| compound | space group | system | functional | remark | theoretical band gap [eV] | experimental value |
|---|---|---|---|---|---|---|
| cubic InNbF3 | No. 221 | fixed VInF3 cell | HSE06 | doubtful: a missing or small moment may come from starting with too little spin, or none | 0.00 | - |
| Mo2ReS4Se2 | Cm | +1.5% biaxial strain in the (001) plane, other dimensions held | r2SCAN+D3(BJ) | - | 0.00 | - |
| hexagonal Bi2Ge3O9 | No. 176 | (0001) biaxial strain, ε = +1% | M06-SX | - | 4.92 | - |
| triclinic Al3Sc2SiGe | No. 2 | (001) biaxial strain, ε = +4.5% | HSE06 | - | 0.00 | - |
| cubic CoNbSi | No. 216 | fixed MoCoSi cell | WC | - | 0.82 | - |
| tetragonal SnBaO2Br2 | No. 99 | - | HSE06 | - | 0.63 | - |
| HgZn3Se4 | I-42m | - | LDA | - | 0.52 | - |
| orthorhombic Pt2Co3Fe3 | No. 25 | - | SOGGA | - | 0.00 | - |
| SrGa2AsPO7 | R3 | on the lattice of CaGa2AsPO7 | sX-LDA | - | 4.65 | - |
| CeSi2 | I41/amd | - | PBEsol+SOC | - | 0.00 | band gap 0 eV (ThSi2 type, a metal, no gap) |
| tetragonal manganese mononitride | No. 139 | - | HSE12 | - | 0.00 | - |
| tetragonal CdCu2O4 | No. 88 | (001) biaxial strain, ε = +1.5% | SCAN0 | - | 2.73 | - |
| monoclinic C4H7I2NS2 | No. 9 | - | r2SCAN+D3(BJ) | - | 2.48 | - |
| triclinic Ga2CdZn3N2O4 | No. 1 | uniaxial [100] strain of +0.75% | PBEsol | - | 0.73 | - |
| tetragonal Mo2B | I4/mcm | -0.5% uniaxial strain along [001] | r2SCAN | - | 0.00 | unstrained Mo2B (I4/mcm): band gap 0 eV (a metal, no gap) |
| monoclinic C6H8N2O2 | No. 14 | at a pressure of 0.5 GPa | rVV10 | - | 2.03 | - |